DFT results

DFT (PBEsol) predicts that an isolated sheet of indium monofluoride has an average electron effective mass of 0.44 m_e.
DFT (PBEsol) predicts that HgPbSSe in P4/mmm has a DOS within ~0.2 eV of EF of 0.285 states/eV per atom and a mean carrier speed at the Fermi energy of 6.236 10⁵ m/s.
optB88-vdW predicts that dhcp aluminum (P = 1.5 GPa) has a volume per atom of 16.4 Å3/atom. Experimentally, Al (Fm-3m) at ambient pressure has a volume of 16.41 Å³/atom (diffraction).
rev-vdW-DF2 predicts that AlIn2Sb3 in Cm (Cm configuration, 44% heteroatomic pairs) has a ΔHf of -0.10 eV atom⁻¹.
GLLB-SC predicts that a sheet of SnGeSSe (+2% uniaxial strain along a shortest lattice vector) has an average electron effective mass of 0.17 m_e.
PBE+D3(BJ) gives HfZrSe4 in C2/m (+1.5% biaxial strain in the (100) plane) a volume per atom of 24.9 Å3/atom.
DFT (PBEsol) gives sellaite (magnesium fluoride) (under biaxial strain of -0.5% in the (001) plane) a lowest ω_opt(Γ) (< 0 if imaginary) of 79.93 cm-1, an average electronic part of the relative permittivity of 2.001, a long-wavelength refractive index n∞ averaged over polarisation directions of 1.415 and an optical anisotropy Δn (ne − no) of 0.011. Experimentally, unstrained MgF2 (P42/mnm) has a refractive index of 1.39 (at 500 nm, wavelength approximate) and a size of the birefringence of 0.012 (single crystal, at 589.3 nm). Experimentally, unstrained MgF2 (rutile, P42/mnm) has an electronic permittivity of 1.9.
DFT (PBE) predicts that an isolated sheet of Bi4TeSe5 (remark: doubtful) has an electron affinity χ of 5.00 eV.
DFT (PBEsol) gives Ga7Te10 in R32 (+1.2% uniaxial strain along [1-100]) an energy difference ΔE with respect to the unstrained lattice of 0.351 meV atom⁻¹ and a uniaxial stress (tension positive) of 0.384 GPa.
rSCAN gives NiAgCu2In2 in P-6m2 (at 3 GPa) a DOS within ~0.2 eV of EF of 0.303 states/eV per atom.
DFT (PBE) gives rutile VO2 in P42/mnm (+1.6% biaxial strain in the (100) plane) a DOS within ~0.2 eV of EF of 0.553 states/eV per atom, a spin polarization ratio near the Fermi energy of 99.13 %, a maximum site-projected spin moment of 0.852 μ_B, an energy difference ΔE with respect to the unstrained lattice of 5.043 meV atom⁻¹ and an average in-plane stress (σxx + σyy)/2 (tensile > 0) of 5.002 GPa.
DFT (PBEsol) predicts that CoRh in R-3m has a ΔHf of 0.09 eV atom⁻¹.
RPBE predicts that CdHgMg2Se4 in Pmm2 (+1.5% shear strain between [010] and [100]) has a theoretical band gap Eg of 0.96 eV.
DFT (PBEsol) gives AgAu in P4/mmm (remark: without LO-TO splitting) a top zone-centre optical mode of 166 cm-1.
DFT (PBEsol) predicts that SnHgPb3S5 in I4mm has a volume per atom of 24.4 Å3/atom.
MACE-MPA-0+D3(BJ) (machine-learned potential) predicts that Sn2InLiO6 in Pmm2 (under biaxial strain of -0.5% in the (001) plane) has an energy difference ΔE with respect to the unstrained lattice of 0.441 meV atom⁻¹ and an average in-plane stress (σxx + σyy)/2 (tensile > 0) of -1.023 GPa.
PET-OMat-S (machine-learned potential) gives PVO4 in Cmmm (ε_biax = +2.4% in the (001) plane, all other strains zero) an energy difference ΔE with respect to the unstrained lattice of 15.99 meV atom⁻¹ and an average in-plane stress (σxx + σyy)/2 (tensile > 0) of 10.85 GPa.
DFT-LDA gives SnSi2 in Fm-3m (remark: doubtful: it includes the strain energy of another functional's geometry) an energy per atom referenced to the Imm2 structure of 588.6 meV atom⁻¹.
PET-OMat-S+D3(BJ) (machine-learned potential) predicts that Al2O3 in Pna21 (+2% biaxial strain in the (001) plane, other dimensions held) has an energy difference ΔE with respect to the unstrained lattice of 11.63 meV atom⁻¹ and an average in-plane stress (σxx + σyy)/2 (tensile > 0) of 9.804 GPa.
GFN1-xTB (tight binding) gives Ga3AlAs4 in I-42m (+0.5% biaxial strain in the (100) plane) an energy difference ΔE with respect to the unstrained lattice of 0.298 meV atom⁻¹ and an average in-plane stress (σxx + σyy)/2 (tensile > 0) of 0.408 GPa.
PET-OMat-S (machine-learned potential) gives GaBaGeH in P3m1 a volume per atom of 21.8 Å3/atom.
PET-OMat-S (machine-learned potential) gives MgCu2-type Pd2Ba a lowest ω_opt(Γ) (< 0 if imaginary) of 81.51 cm-1.
DFT (PBEsol) predicts that Ni3Fe2 in I4/mmm has a DOS within ~0.2 eV of EF of 1.005 states/eV per atom, a spin polarization ratio near the Fermi energy of -68.99 % and a maximum site-projected spin moment of 2.876 μ_B.
HSE06@PBE gives GeSi2 in P-3m1 (+1.2% axial strain in the [1-100] direction) (remark: doubtful: the k-points may have missed a band edge, or a crossing of bands) a theoretical band gap Eg of 1.12 eV.